Calculated properties

compound, space group, case, functional, remark, result, experimental value
platinum diselenide (PtSe2), P-3m1, r²SCAN-relaxed geometry, "r2SCAN with independent particles and HSE06's gap, where absorption reaches 1 per μm", "by direct transitions alone, 0.42 eV above the indirect gap", calculated optical gap E_opt 1.27 eV, "PtSe2 (1T, P-3m1): band gap 0.62 eV (film, bilayer, scanning tunneling spectroscopy)"
antiferroelectric orthorhombic lead hafnate, -, -, DFT (LDA), -, bulk modulus K 147 GPa, bulk modulus 142 GPa (orthorhombic perovskite)
α-antimony trioxide, -, -, r2SCAN0, -, calculated band gap 5.3 eV, band gap 4.2 eV (senarmontite)
barium titanium germanate (Ba2TiGe2O8), Cmm2, at the r2SCAN+D4 geometry, DFT (r2SCAN), "of the electrons alone, at long wavelengths", RI 1.81; birefringence Δn 0.0341, -
ytterbium orthovanadate (YbVO4), I41/amd, -, r2SCAN+D3, -, lattice constant a 7.018 Å; lattice parameter c 6.215 Å, "a = 7.04, c = 6.23 Å (diffraction)"
NaCl-type ytterbium phosphide, -, -, rVV10, -, magnetic moment per atom 0.0 μB/atom, -
ThMn12-type titanium beryllide, -, -, SCAN, -, isotropic shear modulus 137 GPa; isotropic modulus of elasticity E 302 GPa; isotropic transverse contraction ratio 0.103; elastic stiffness c11 357 GPa; elastic stiffness c12 -1.8 GPa; elastic stiffness c13 35.7 GPa, "shear modulus 127 GPa (ceramic, ultrasonic velocity), Young's modulus 294.9 GPa (polycrystal, nanoindentation), Poisson's ratio 0.099 (D2b)"
Mn7SiO12, I41/acd, -, r2SCAN0, -, isotropic shear modulus 82.1 GPa; isotropic modulus of elasticity E 217 GPa; isotropic transverse contraction ratio 0.323; elastic stiffness c11 307 GPa; elastic stiffness c12 144 GPa; elastic stiffness c13 147 GPa, -